Calculated properties

In experiments on unstrained RuSi (P213), the band gap is 0.26 eV (electrical transport). FeSi-type RuSi [P2_13] (biaxially strained by +2% in the (001) plane) was studied in TPSS (remark: doubtful: the gap is so narrow that the bands may be crossed or inverted), where its calculated bandgap energy equals 0.09 eV.